We ran HSE06 on a (100) film of CaMg2Cu4 (about 13 Å thick (on the ordered crystal's own axes)) and found that its density of states within about 0.2 eV of the Fermi level is 0.345 states/eV per atom. When Hf2 Mn1 Rh1 (space group No. 123) is calculated with PET-OMat-S (machine-learned potential), the formation energy is -0.61 eV/atom. We ran PET-OMat-S (machine-learned potential) on a Co1 Ta5(0 1 0) slab (space group No. 65) (13.3 Å thick film) and found that its surface energy is 2.51 J/m2. When a (001) film of LaAuIn (about 12 Å thick (on the ordered crystal's own axes), with Sr for the outermost La) is calculated with HSE06, the density of states within about 0.2 eV of the Fermi level is 0.576 states/eV per atom. We ran v2-sregTM on Ca substituting for Zr in ZrTe (space group P-6m2) (25% Ca) and found that its density of states within about 0.4 eV of the Fermi level is 0.711 states/eV per atom. We ran r2SCAN on Al5 Cu2 Ni1 Ru2 (space group No. 8) and found that its density is 6.186 g/cm³, its mean distance to the nearest neighbour is 2.460 Å, its lattice constant a is 11.82 Å, its lattice constant b is 4.007 Å, its lattice constant c is 6.987 Å and its β of the conventional cell is 122.0 °. We ran WC on BaSrZn6In (space group P3m1) and found that its density of states within about 0.4 eV of the Fermi level is 0.494 states/eV per atom. We ran SOGGA on ruthenium on the gallium site in chalcopyrite CuGaSe2 (site fraction 1/8) and found that its net spin moment of the cell is 0.987 μB and its largest spin moment on one atom is 0.584 μB. We ran HSE06+D3 on a nanosheet of ordered W0.5Mo0.5S0.5Se1.5 (space group No. 26) (layer number N = 1) and found that its cleavage energy is 0.36 J/m2. When an Au1 Cu1 O2(10-10) slab (space group No. 194) (5.2 Å thick film) is calculated with r2SCAN, the magnetic moment is 0.00 μB/atom. When a Mg1 Pb6 S7(1 0 0) slab (space group No. 12) (12.9 Å thick film) is calculated with HSEsol, the electron affinity is 3.12 eV. We ran PBEsol on silver on the tin site (3-fold site) in Ge4 Se1 Sn2 Te5 (space group No. 156) (site fraction 1/6) and found that its substitution energy is 0.64 eV. We ran r2SCAN+D3(BJ) on Hg substituting for Cd (next to 1 S and 3 Se) in Mg2Cd2S3Se (space group P3m1) (1 in 8) and found that its substitution energy is 1.09 eV. When the (100) surface of Cu5Ge (space group C2/m) (15.3 Å film) is calculated with r2SCAN+SOC, the density of states within about 0.2 eV of the Fermi level is 0.263 states/eV per atom. We ran PET-OMat-S (machine-learned potential) on a Fe2 Ni1 Se4(1 1 0) slab (space group No. 12) (9.9 Å thick film) and found that its surface energy is 0.30 J/m2. Experimentally, GaAs0.75Sb0.25 (alloy, F-43m) has a band gap of 1.08 eV (film, 300 K, photoemission). When silicon on the gallium site in ordered GaAs0.75Sb0.25 (space group No. 121) (site fraction 1/20) is calculated with r2SCAN, the calculated widest gap near the Fermi level is 0.563 eV and the calculated gap between filled and empty levels is 0.000 eV. We ran r2SCAN on a (001) thin film of Cu1 In2 La1 (film thickness ~11 Å, plane indexed on the ordered lattice, Al replacing the outermost In atoms) and found that its work function is 4.02 eV. We ran HSE06 on a Fe1 Nb2 V3(10-10) slab (space group No. 194) (4.3 Å thick film) and found that its work function is 4.10 eV. We ran PET-OMAD-S (machine-learned potential) on an In1 Nb1 Zr2(1 1 0) slab (space group No. 123) (9.9 Å thick film) and found that its surface energy is 1.60 J/m2. In experiments on S1 Se1 W1 (P3m1), the optical gap is 1.84 eV (film, 1 layer, photoluminescence band centre). We ran HSE06+D3(BJ) on a nanosheet of S1 Se1 W1 (space group No. 62) (3-layer) and found that its calculated band gap is 1.75 eV. When Cu4ZnCoPb2Se8 (space group Amm2) is calculated with PBEsol, the formation energy is -0.23 eV/atom. When an Al7 In6(10-11) slab (space group No. 166) (4.8 Å thick film) is calculated with HSE06 (remark: doubtful: it includes the strain energy of another functional's geometry), the surface energy is 0.63 J/m2. We ran r2SCAN on a Co6 Nb2 Ta5(10-11) slab (space group No. 166) (8.4 Å thick film) and found that its work function is 4.25 eV. When Ni2 Te1 Y2 (space group No. 187) is calculated with r2SCAN, the lattice constant a is 4.024 Å, the lattice constant c is 7.923 Å, the density is 6.318 g/cm³, the mean distance to the nearest neighbour is 2.740 Å and the shortest distance between two atoms is 2.323 Å. We ran r2SCAN on an Au5 Y3(10-10) slab (space group No. 189) (18.9 Å thick film) and found that its calculated band gap is 0.00 eV. We ran r2SCAN on a neutral gallium-site vacancy (site 2 of 4) in Ga9 Sc2 Ti1 (space group No. 123) (periodic cell with 24 atoms) and found that its mean outward shift of the defect site's first shell of neighbours is -0.039 Å and its largest shift of a host atom is 0.160 Å. We ran rVV10 on a (001) thin film of In1 Rh2 Ta2 (film thickness ~8 Å, plane indexed on the ordered lattice, V replacing the outermost Ta atoms) and found that its magnetic moment is 0.92 μB/atom. We ran r2SCAN+SOC on niobium on the aluminum site in fluorite-type AuAl2 (site fraction 1/16) and found that its density of states within about 0.4 eV of the Fermi level is 0.282 states/eV per atom. We ran optB88-vdW on Nb2RuAl3 (space group P63/mmc) and found that its calculated band gap is 0.00 eV. When a neutral germanium-site vacancy (next to 5 Ge, 1 Nb and 4 Ti) in Ge8 Nb1 Ti3 (space group No. 21) (24-atom supercell, referenced to the pure elements) is calculated with PET-OMAD-S (machine-learned potential), the formation energy is 1.65 eV. We ran HSE06 on Br5 In1 Na4 (space group No. 87) and found that its calculated band gap is 3.36 eV. We ran PBEsol on the (010) surface of Y2Zr2O7 (space group C2/m) (14.1 Å film) and found that its ionization potential is 5.74 eV.